CsCl-type potassium iodide was studied in HSE06@PBE, where its calculated band gap equals 4.1 eV. In experiments on KI (Fm-3m), the optical gap is 5.8 eV (lowest absorption peak).